First-principles data

* ZrHf2S3Se3 (space group P3m1, trigonal), -0.75% biaxial strain in the (0001) plane: r²SCANh computed smallest direct gap 1.846 eV
* m-zirconium(IV) oxide: GGA-PBE computed smallest direct gap 3.717 eV [experiment: smallest direct gap 5.3 eV (monoclinic, electron energy loss spectroscopy)]
* Sn4S2SeTe (space group Pmm2, orthorhombic): HSE06@PBE (remark: doubtful: the step to a band edge, which was taken from another method's bands, may not hold here) computed smallest direct gap 0.597 eV
* GaYN2 (space group P3m1, trigonal), -2.4% biaxial strain in the (0001) plane: GGA-PBEsol computed smallest direct gap 1.552 eV
* anatase titanium(IV) oxide (space group I4_1/amd, tetragonal), -2% uniaxial strain along [001]: DFT-LDA computed smallest direct gap 2.360 eV [experiment: unstrained TiO2 (anatase, I41/amd): smallest direct gap 3.5 eV]
* AgP2BiSe6, sheet, -3% biaxial strain in its plane: HSE06@PBE computed smallest direct gap 2.570 eV
* rock-salt caesium bromide (space group Fm-3m, cubic): PBE+D4+SOC computed smallest direct gap 4.288 eV [experiment: CsBr (Pm-3m): band gap 7.3 eV]
* Ti2ScKO6 (space group Amm2, orthorhombic): HSE03 computed smallest direct gap 4.218 eV
* InB7N8 (space group Amm2, orthorhombic): HSE06@PBE computed smallest direct gap 2.297 eV
* VTaO5 (space group I4mm, tetragonal), on the lattice of TaNbO5: B3LYP computed smallest direct gap 1.524 eV
* ZnCd2Cl6 (space group C2/m, monoclinic): HSE06@PBE computed smallest direct gap 5.028 eV
* MgZnO2 (space group P4/mmm), +3% biaxial strain in the (001) plane, other dimensions held: PBE0@PBE computed smallest direct gap 4.688 eV [experiment: MgZnO2 (alloy, P63mc): band gap 4.5 eV (film)]